Calculated properties

We ran DFT-LDA on Ba3Ca2SnS6 [#5] and found that its computed band gap is 1.71 eV.
We ran HSE06 hybrid DFT on Ti3Pt2PdGa2Al [#38] and found that its computed band gap is 0.00 eV.
We ran RS-DDH on SrCaNI [R3m] and found that its computed band gap is 3.33 eV.
We ran HSE06 hybrid DFT on Hf2ZrMoN4 [Pmmm] and found that its computed band gap is 0.00 eV.
Experiment gives GaTaO4 (P2/c) a band gap of 4.61 eV (powder, diffuse reflectance). We ran DD-RSH-CAM on wolframite-type GaTaO4 and found that its computed band gap is 6.40 eV.
When BeCdSe2 [Cm] is calculated with HSE06 hybrid DFT, the computed band gap is 2.47 eV.
We ran r2SCAN meta-GGA on MgCdZn3Se5 [#44] and found that its computed band gap is 1.78 eV.
We ran HSE06 hybrid DFT on SrMgCuGa [R3m] and found that its computed band gap is 0.00 eV.
We ran RS-DDH+SOC on SrGa2H6 [#160] and found that its computed band gap is 4.04 eV.
When RbGaCl3 [#12] is calculated with DD-RSH-CAM, the computed band gap is 7.29 eV.
We ran HSE06 hybrid DFT on Sc2SSe2 [Immm] and found that its computed band gap is 1.25 eV.
We ran DFT-LDA on ZrTiOSe [#187] and found that its computed band gap is 0.00 eV.